Simulation summary

| formula | space group | theory | V/N [Å^3/atom] | experiment |
|---|---|---|---|---|
| KBaBi2O6 | Fm-3m | DFT (PBE) | 16.2 | - |
| SrAl₂Si₂ | #164 | r2SCAN meta-GGA | 22.6 | - |
| CrAlP₂ | #122 | DFT (PBE) | 20.4 | - |
| manganese monoxide | #187 | r²SCAN+U | 11.0 | MnO (Fm-3m): volume 10.99 Å³/atom (diffraction) |
| Li₂CoMnS₄ | #82 | r2SCAN meta-GGA | 19.5 | - |
| BaMn₂Si₂ | #139 | r2SCAN meta-GGA | 20.7 | - |
| CaCr₂S₄ | #227 | r2SCAN meta-GGA | 20.9 | - |
| AgTaCl₈ | #13 | r²SCAN+rVV10 | 25.4 | - |
| YbBeSi | P63/mmc | DFT (PBE) | 17.6 | - |
| Mo₃HSI₃ | #12 | r2SCAN meta-GGA | 24.1 | - |
| KMn₂F₆ | #225 | DFT (PBE) | 14.8 | - |
| Li₂Mg₄GeAs₂ | #44 | r2SCAN meta-GGA | 20.3 | - |
| NiFe₅O₈ | #8 | r²SCAN+U | 10.8 | - |
| Mg₃ZnSe₄ | #215 | r²SCAN+rVV10 | 25.1 | - |
| HgHfF₆ | #84 | HSE06 hybrid DFT | 13.1 | - |
| Re2Os5B4 | R-3m | r2SCAN meta-GGA | 11.4 | - |
| TiV(BO3)2 | R-3 | HSE06 hybrid DFT | 9.3 | - |
| MgCrF₆ | #148 | r2SCAN meta-GGA | 12.0 | volume 12.29 Å³/atom (diffraction) |
| Ca₅Pt₃Au₂ | #63 | r2SCAN meta-GGA | 23.7 | - |
| Cs₂CuAcCl₆ | #225 | r²SCAN+rVV10 | 30.7 | - |
| LiPdCrF6 | P-31c | DFT (PBE) | 12.0 | - |
| calcite calcium carbonate | - | HSE06 hybrid DFT | 12.4 | volume 12.26 Å³/atom (diffraction) |
| CsCoCl4 | P-1 | r²SCAN+rVV10 | 25.3 | - |
| SrP₂N₄ | #182 | DFT (PBE) | 12.7 | - |
| CsNO2 | P3121 | r²SCAN+rVV10 | 19.9 | - |
| LiMgNi5Sb2 | P3m1 | r2SCAN meta-GGA | 13.3 | - |
| SrAgSeF | P4/nmm | HSE06 hybrid DFT | 20.4 | - |
| ThPtAl | P-62m | r2SCAN meta-GGA | 21.4 | - |
| W₃Mo₂Cl₁₅ | #148 | r²SCAN+U+rVV10 | 24.1 | - |
| ZnNiCr₄S₈ | #216 | r2SCAN meta-GGA | 17.5 | - |
| Sr₂Lu₆O₁₁ | #1 | r2SCAN meta-GGA | 13.7 | - |
| La₅Al₈ | #119 | r2SCAN meta-GGA | 27.0 | - |